Simulation summary

Compound & Space group & Case & expt. & Method & Remark & Result \\
\hline
ZnMgSe₂ & P3m1, No. 156 & +4.5% [0001] uniaxial strain & - & TASK & - & calculated minimum direct energy gap 3.166 eV \\
HfBaAs₂O₈ & P3̄m1, No. 164 & - & - & DFT-HSE06 & - & calculated minimum direct energy gap 5.878 eV; hole effective mass m_h* harmonically averaged over directions 1.874 m0; median energy of optical transitions 11.73 eV \\
BST 50/50 & P4mm, No. 99 & -0.8% (001) biaxial strain & BaSrTi2O6 (alloy, Pm-3m): smallest direct gap = 3.96 eV (film, optical transmittance) & rev-vdW-DF2 & - & calculated minimum direct energy gap 2.349 eV \\
Zr₂N₂Te & Immm, No. 71 & +3% (001) biaxial strain & - & AM05 & doubtful: the gap is so narrow that the bands may be crossed or inverted & calculated minimum direct energy gap 0.302 eV \\
WSc₆O₁₂ & R3̄, No. 148 & -2.4% (0001) biaxial strain & - & DSH & - & calculated minimum direct energy gap 5.689 eV \\
cubic monocalcium silicate perovskite & Pm3̄m, No. 221 & -4.5% [001] uniaxial strain & - & DD-RSH-CAM & - & calculated minimum direct energy gap 8.713 eV \\
SnLa₂MgO₆ & R3̄, No. 148 & - & - & evGW0@r2SCAN & - & calculated minimum direct energy gap 7.161 eV \\
Hg₂BeSe₂Te & P3m1, No. 156 & - & - & SCAN0 & - & calculated minimum direct energy gap 1.359 eV \\
rhombohedral perovskite lanthanum gallium oxide & - & - & LaGaO3 (orthorhombic perovskite, Pnma): band gap = 4.4 eV & WC & - & calculated minimum direct energy gap 3.741 eV \\
In₂Ca₃O₆ & I4/mmm, No. 139 & pressure: 6 GPa & - & r2SCAN-L & - & calculated minimum direct energy gap 2.261 eV \\
SnSi₄O₉ & C2, No. 5 & pressure: 6 GPa & - & AM05 & - & calculated minimum direct energy gap 3.454 eV \\
SnCa₂GeO₆ & I4/m, No. 87 & - & - & evGW@r2SCAN & - & calculated minimum direct energy gap 5.105 eV; median energy of optical transitions 12.16 eV \\
AgLiCdSiSe4 & I-4 & - & - & PBE0 & - & calculated minimum direct energy gap 2.933 eV \\
Mg2PtO4 & Cmmm & - & - & DFT-PBEsol & - & calculated minimum direct energy gap 1.869 eV \\
AlGaS₃ & Cmc2₁, No. 36 & -1.5% (010) biaxial strain & - & HSE06+D3 & - & calculated minimum direct energy gap 3.883 eV; elastic strain energy 5.549 meV atom⁻¹; average in-plane stress (σ_xx + σ_yy)/2 (tensile > 0) -2.974 GPa \\
2H-CuAlO2 & P63/mmc & +2.25% shear strain between [1-100] and [0001] & - & DFT-HSE06 & - & calculated minimum direct energy gap 3.983 eV; elastic strain energy 0.558 meV atom⁻¹; shear stress σ_s 0.781 GPa \\
Hf₄Y₃LaO₁₄ & R3̄m, No. 166 & -1.5% (0001) biaxial strain & - & DFT-HSE06 & - & calculated minimum direct energy gap 5.197 eV; average in-plane stress (σ_xx + σ_yy)/2 (tensile > 0) -5.763 GPa \\
Zn₂CdO₃ & P3m1, No. 156 & - & - & DFT-HSE06 & - & calculated minimum direct energy gap 1.113 eV \\
ZrAl₂SrO₆ & P4/mmm, No. 123 & - & - & DFT-PBEsol & - & calculated minimum direct energy gap 2.306 eV \\
RbCs₂AsF₆ & Fm3̄m, No. 225 & +1.2% (110) biaxial strain & - & DFT-HSE06 & - & calculated minimum direct energy gap 5.835 eV; elastic strain energy 0.548 meV atom⁻¹; average in-plane stress (σ_xx + σ_yy)/2 (tensile > 0) 0.488 GPa \\
C16H10ZnN4O2 & P-1 & at 3 GPa & - & rVV10 & - & calculated minimum direct energy gap 2.225 eV \\
Ga₃InSbAs₃ & P1, No. 1 & in the InAl₃SbAs₃ lattice & - & LC-ωPBE & - & calculated minimum direct energy gap 4.941 eV \\
calcium dicarbide & I4/mmm, No. 139 & pressure: 6 GPa & - & DFT-HSE06 & - & calculated minimum direct energy gap 3.387 eV \\
C₁₆H₁₀ZnN₄S₄ & C2, No. 5 & -1% (010) biaxial strain & - & rVV10 & - & calculated minimum direct energy gap 2.663 eV \\
cinnabar cadmium(II) telluride & - & +3% shear deformation between [112̄0] and [11̄00] & unstrained CdTe (F-43m): band gap = 1.49 eV (300 K) & DFT-HSE06 & - & calculated minimum direct energy gap 1.100 eV \\
ilmenite-type zinc metasilicate & - & -1% (101̄0) biaxial strain & - & DFT-PBEsol & - & calculated minimum direct energy gap 4.175 eV \\
NiPt₂Hf₃Si₃ & P3m1, No. 156 & - & - & DFT-PBEsol & - & calculated minimum direct energy gap 1.351 eV \\
C₁₆H₂₀S₂ & P1̄, No. 2 & - & - & HSE06+D3(BJ) & doubtful: the cell isn't fully relaxed & calculated minimum direct energy gap 3.394 eV; hole effective mass m_h* harmonically averaged over directions 3.262 m0 \\
tetragonal calcium titanium trioxide & I4/mcm, No. 140 & +0.75% shear deformation between [100] and [001] & unstrained CaTiO3 (orthorhombic perovskite, Pnma): smallest direct gap = 3.5 eV (Gamma-Gamma, approximate) & mBJ & - & calculated minimum direct energy gap 3.351 eV \\
Bi₂CdS₄ & R3̄m, No. 166 & - & - & SCAN0 & - & calculated minimum direct energy gap 2.470 eV \\
wurtzite magnesium telluride & - & -3% [112̄0] uniaxial strain & unstrained MgTe (β, wurtzite, P63mc): band gap = 3.49 eV (direct) & r2SCAN0 & - & calculated minimum direct energy gap 4.312 eV; elastic strain energy 3.765 meV atom⁻¹; uniaxial stress σ (positive in tension) -1.250 GPa \\
tantalum(IV) oxide & I4₁/a, No. 88 & +1.5% shear deformation between [110] and [001] & TaO2 (P42/mnm): band gap = 0.3 eV (film, spectroscopic ellipsometry) & HSEsol & doubtful: the k-points may have missed a band edge, or a crossing of bands & calculated minimum direct energy gap 1.511 eV \\